compound & space group & system & experimental value & method & remark & result \\
\hline
MgInSe2I & P2/m & - & - & B3LYP & - & calculated VBM–CBM gap 1.66 eV \\
TaNb2Ru9 & No. 65 & (100)-plane biaxial strain: -0.8% & - & PBEsol & - & D(E) averaged from about 0.4 eV below to about 0.4 eV above EF 1.097 states/eV per atom; strain energy 3.664 meV atom⁻¹; mean biaxial stress (tension positive) -4.771 GPa \\
Pt2S2SeTe & No. 8 & uniaxially strained by -2% along [100] & - & LDA & - & D(E) averaged from about 0.2 eV below to about 0.2 eV above EF 0.234 states/eV per atom; strain energy 2.279 meV atom⁻¹ \\
CdS & No. 186 & same cell size and shape as CdSe & CdS (F-43m): highest zone-centre phonon 246 cm⁻¹ (film, 4.1 nm, 100 K, in situ resonant Raman) & r2SCAN & without LO-TO splitting & highest optical phonon frequency at Γ 246 cm-1 \\
Sc3InAlN5 & No. 8 & - & - & r2SCAN & - & lattice constant a 9.950 Å; length of lattice vector b 4.495 Å; cell length c 7.003 Å; ρ 5.173 g cm⁻³; mean NN distance 2.143 Å; lattice angle β of the conventional cell 134.7 ° \\
MgZnSn2O6 & R3 & +1% biaxial strain in the (11-20) plane & - & PBE & - & cell volume per atom 12.0 Å^3/atom \\
Rb2SnO2 & No. 19 & (001)-plane biaxial strain: -1.5% & - & r2SCAN & - & minimum optical phonon frequency ω_min at the Γ point (imaginary modes negative) 33.59 cm-1 \\
YZn5 & No. 191 & - & - & PBEsol & - & D(E) averaged from about 0.2 eV below to about 0.2 eV above EF 0.315 states/eV per atom \\
BaSn3O4 & No. 8 & P = 2 GPa & - & r2SCAN+rVV10 & - & hole effective mass mh* harmonically averaged over directions 1.328 mₑ \\
KNbCl6 & No. 216 & (001)-plane biaxial strain: +2.4% & - & PBE+D3(BJ) & - & minimum optical phonon frequency ω_min at the Γ point (imaginary modes negative) -35.36 cm-1 \\
HfNbTi2O8 & No. 35 & - & - & r2SCAN & doubtful & D(E) averaged from about 0.4 eV below to about 0.4 eV above EF 0.293 states/eV per atom; DOS spin polarization near EF 71.54 % \\
HfZrTiN3 & No. 156 & - & - & PBEsol & - & ρ 9.176 g cm⁻³; mean NN distance 2.191 Å; lattice constant a 3.136 Å; cell length c 7.640 Å; ⟨d⟩ from the Ti site to its 6 NNs 2.162 Å \\